{"compound": "CsRb3Co2O4", "space_group": "Amm2, #38", "method": "r2SCAN", "net spin moment [Bohr magnetons per atom]": 0.60}
{"compound": "Mg2ZrCu", "space_group": "P4/mmm", "method": "PBEsol", "remark": "without LO-TO splitting", "ω_max(Γ) [cm^-1]": 250}
{"compound": "MgHf2Sn", "space_group": "P4/mmm, #123", "method": "vdW-DF-C09", "electronic DOS in a window of about ±0.2 eV centered on the Fermi energy [states/eV per atom]": 0.778, "avg. Fermi velocity vF [10⁵ m/s]": 4.372}
{"compound": "Mg4Cu4SnSb3", "space_group": "P-43m, #215", "method": "PBEsol", "atomic volume [Å3/atom]": 19.5}
{"compound": "RbKLi2S2", "space_group": "P4mm, #99", "method": "PET-OMat-S+D3(BJ) (machine-learned potential)", "heat of formation [eV atom⁻¹]": -1.35}
{"compound": "Rb2HgGeSe4", "space_group": "I-42m, #121", "method": "PBEsol+D3(BJ)", "hole effective mass (harmonic mean over directions) [mₑ]": 0.581}
{"compound": "Au2Al", "space_group": "Cmc2_1, #36", "method": "HSE06", "remark": "doubtful: it relaxed to a cell whose proportions differ from the given one's by over 8%", "atomic volume [Å3/atom]": 17.1}
{"compound": "tellurium(IV) oxide", "space_group": "Fdd2, #43", "system": "+3% biaxial strain in the (001) plane", "method": "r2SCAN", "remark": "doubtful: two programs disagree under PBEsol", "unit-cell edge length a [Å]": 8.453}
{"compound": "α-SnS", "space_group": "Pnma", "method": "PBEsol", "atomic volume [Å3/atom]": 23.5, "observed": "volume 24.54 Å³/atom (diffraction)"}
{"compound": "Na4CdN2", "space_group": "R-3m, #166", "method": "PBEsol", "heat of formation [eV atom⁻¹]": 0.14}
{"compound": "TiV2SnS8", "space_group": "P2/m, #10", "method": "r2SCAN+rVV10", "remark": "doubtful: it includes the strain energy of another functional's geometry", "heat of formation [eV atom⁻¹]": -1.02}
{"compound": "Ca2GdO3", "space_group": "P-3m1", "method": "MACE-MPA-0 (machine-learned potential)", "remark": "not the ground state", "lowest optical phonon frequency at Γ (imaginary shown as negative) [cm^-1]": 92.96}
{"compound": "ZrMo", "space_group": "P4/nmm, #129", "method": "rev-vdW-DF2", "theoretical bandgap energy [eV]": 0.00}
{"compound": "molybdenum dinitride", "space_group": "P-6m2, #187", "system": "-1% biaxial strain in the (0001) plane", "method": "r2SCAN", "lowest optical phonon frequency at Γ (imaginary shown as negative) [cm^-1]": 581.5, "average lattice thermal conductivity at room temperature [W/m-K]": 168.7, "basal-plane (⊥ c) lattice thermal conductivity at room temperature [W/m-K]": 156.2, "c-axis κ_lat at room temperature [W/m-K]": 193.8, "Tr(κL)/3 at room temperature with zero isotopic mass variance [W/m-K]": 234.4}
{"compound": "CsKPtH2", "space_group": "R3m", "method": "PBEsol", "ε(0)": 6.5}
{"compound": "rock-salt germanium(II) telluride", "method": "HSE06", "theoretical bandgap energy [eV]": 0.72, "observed": "GeTe (amorphous): optical gap 0.5 eV (300 K, photon energy where absorption coefficient is 100 cm-1, optical absorption)"}